Simulation summary

## Fr₂TeCl₆ (No. 225)
LC-ωPBE results
computed band gap: 8.1 eV

## La₂CuZn₄Ga₃ (No. 21), In(Zn) (site 3 of 3), 1/12 substitution
HSE06 hybrid DFT results
N(E) within ~0.4 eV of EF: 0.340 states/eV per atom

## HfTi₂Mn₈Zn (No. 156), W(Mn) (next to 3 Hf, 6 Mn and 3 Ti), with 4.17% tungsten
DFT-LDA results
N(E) within ~0.4 eV of EF: 1.174 states/eV per atom

## Ti₂Sn₃S₆Se₄ (No. 156), As(Se) (site 1 of 4), 1/12 substitution
MS0 results
remark: doubtful: it includes the strain energy of another functional's geometry
ΔE_sub: 1.6 eV

## Co₃Ni₅ (No. 25), V(Co)⁰ (site 3 of 3), 32-site supercell
r2SCAN meta-GGA results
N(E) within ~0.4 eV of EF: 1.023 states/eV per atom
spin polarization near the Fermi level: -72.81 %
total spin moment ms of the cell: 35.39 Bohr magnetons
max. atomic spin moment ms: 2.031 Bohr magnetons

## KSrCaBiO₅ (No. 44)
PBEsol+D3(BJ) results
remark: doubtful: it includes the strain energy of another functional's geometry
formation energy from the elements: -2.1 eV atom⁻¹

## La₃Co₂Ga₃ (No. 12)
r2SCAN meta-GGA results
min. internuclear distance: 2.402 Å

## zinc metagermanate (ZnGeO₃) (No. 62), P(Zn), with 25% phosphorus
AM05 results
remark: doubtful: the moment doesn't fit the electron count, so bands are partly filled on this k-mesh
computed largest eigenvalue gap in the neighborhood of the Fermi level: 0.947 eV
computed electronic gap between occupied and empty levels: 0.000 eV

## BeZn₃Te₄ (No. 215), I(Te), 1/16 substitution
PBEsol+D3 results
remark: doubtful: it includes the strain energy of another functional's geometry
ΔE_sub: 1.3 eV

## HfSnS₄ (No. 26), isolated sheet, layer count 2
HSE06+D3 results
computed band gap: 1.2 eV

## Mn₂Fe₃Pd(010) (No. 12), thickness t = 3.5 Å
HSE06 hybrid DFT results
E_vac − EF: 4.2 eV

## Cu₂I₃(010) (No. 9), thickness t = 6.1 Å
HSE06 hybrid DFT results
N(E) within ~0.2 eV of EF: 1.059 states/eV per atom

## YRhSb (F-43m), (110) surface, 4.6 Å film
AM05 results
remark: doubtful: it includes the strain energy of another functional's geometry
surface energy γ: 1.2 J m⁻²

## dihafnium nitride (Hf₂N) (No. 164)
rev-vdW-DF2 results
N(E) within ~0.2 eV of EF: 0.805 states/eV per atom
avg. Fermi velocity vF: 3.052 10⁵ m/s

## Pd₂Au₃CuSn₆ (No. 12)
DFT (PBEsol) results
remark: without LO-TO splitting
highest-frequency Γ mode without LO–TO splitting: 210 cm⁻¹

## 4H-cadmium bromide, isolated sheet, layer count 2
evGW0@PBEsol results
computed minimum direct energy gap: 5.364 eV
lab value: bulk CdBr2 (R-3m): optical gap 4.96 eV (lowest exciton absorption band)

## IrB (Pnma), (010) surface, 7.7 Å film
HSEsol results
remark: doubtful: it includes the strain energy of another functional's geometry
surface energy γ: 2.6 J m⁻²

## CoCu₅Al (No. 107)
EAM (force field) results
bulk modulus B: 104 GPa

## brookite titanium dioxide(010) (No. 61), thickness t = 4.6 Å
r2SCAN meta-GGA results
computed band gap: 3.8 eV
lab value: bulk TiO2 (brookite, Pbca): band gap 3.2 eV (direct)

## PtAu₂ (No. 139)
optB88-vdW results
N(E) within ~0.4 eV of EF: 0.489 states/eV per atom

## CsCl-type SmTl
LDA (VWN) results
computed band gap: 0.0 eV

## iridium trifluoride (IrF₃) (No. 167), (101̄0) surface, thickness t = 5.7 Å
r²SCAN+rVV10 results
ionisation energy: 6.4 eV

## Y₈SiBi₃Te₄ (No. 166), V(Y)⁰ (next to 3 Bi and 3 Te), 32-site supercell
r2SCAN meta-GGA results
N(E) within ~0.4 eV of EF: 0.263 states/eV per atom

## Zr₅Sb₃Se (No. 193), S(Se), 1/4 substitution
HSE06 hybrid DFT results
ΔE_sub: -1.0 eV